Computed values

| Formula | Space group | Case | Theory | Remark | Result | measured |
|---|---|---|---|---|---|---|
| K2AgBi | Cmcm | - | HSE06 with spin-orbit coupling | - | excess of the least direct gap over the band gap by HSE06 with spin-orbit coupling 0.16 eV; narrowing of HSE06's band gap by spin-orbit coupling 0.25 eV | - |
| double perovskite Ba₂CdWO₆ | #225 | - | PBE0 | - | calculated least direct gap 5.56 eV; density 7.60 g/cm³; energy above competing phases -28 meV/atom | - |
| AlPO4 | C222 | - | r2SCAN | - | net magnetic moment 0.00 μB per atom | - |
| CsHgAsS₄ | #82 | - | r²SCAN+rVV10 | the crystal is unstable | energy given off on taking up O2 4.88 eV per molecule | - |
| TmNi₄B₄ | #137 | - | PBE | - | shear modulus 65 GPa; Young's modulus 176 GPa | - |
| Sr₂Ni₃CuP₄ | #115 | no spin | r2SCAN | - | formation energy -0.80 eV per atom | - |
| ordered GeSe₀.₅S₀.₅ | #11 | - | r²SCAN+rVV10 | - | formation energy -0.24 eV per atom | - |
| CsLiHfO₃ | #63 | - | r²SCAN+rVV10 | - | density 6.57 g/cm³; energy above competing phases 105 meV/atom; cohesive energy 5.74 eV/atom | - |
| KAu₂H₇ | #5 | - | r2SCAN | - | net magnetic moment 0.00 μB per atom | - |
| Rb₂Bi₂(SeO₃)₃F₂ | #8 | - | HSE06 | - | calculated least direct gap 4.62 eV | - |
| AgLaSe₂ | #14 | - | r2SCAN | - | calculated band gap 1.42 eV | - |
| Cs3SeI | Pnma | - | r²SCAN+rVV10 | - | mass that the first step gives off as I 21.0 % | - |
| Lu2MgTiO6 | Cm | - | r²SCANh | - | net magnetic moment 0.00 μB per atom | - |
| Pd2CuZn | I4/mmm | - | r²SCAN+rVV10 | - | net magnetic moment 0.00 μB per atom | - |
| ScW₂Re₂B₅ | #63 | - | r2SCAN | - | density 13.36 g/cm³; cohesive energy 7.06 eV/atom; states at Fermi level 0.38 per eV per atom | - |
| HfTaCo₄ | #123 | no spin | r2SCAN | - | volume 13.2 Å³ per atom | - |
| Cs₂UO₄ | #139 | - | HSE06 | - | calculated least direct gap 3.89 eV; density 6.43 g/cm³ | density 6.59 g/cm³ (ceramic, 298 K, theoretical density from X-ray lattice parameters, spark plasma sintered sample, powder XRD) |
| ScMgGe | #129 | - | r2SCAN | - | largest atomic moment 0.33 μB; magnetisation 0.16 T; size of the spin polarisation at Fermi level 8 %; lead of parallel spins over the best other order 9 meV per magnetic atom | - |
| MoF3 | I4/mmm | - | r2SCAN | - | volume 16.4 Å³ per atom | MoF3 (Pm-3m): volume 14.81 Å³/atom (diffraction) |
| LiNiFeO₃ | #6 | - | r²SCAN+U | - | energy above competing phases 35 meV/atom | - |
| Rb₂CuInCl₆ | #139 | - | r²SCAN+rVV10 | - | density 3.69 g/cm³; energy above competing phases 21 meV/atom; cohesive energy 3.30 eV/atom | - |
| Ba2Co2O5 | C2/c | - | PBE+U | - | formation energy -2.01 eV per atom | - |
| SiPH6I | Cm | - | r²SCAN+D4 | - | calculated least direct gap 4.28 eV | - |
| orthorhombic CrB | - | - | r2SCAN | - | bulk modulus 266 GPa | bulk modulus 269 GPa (powder, X-ray diffraction under hydrostatic compression) |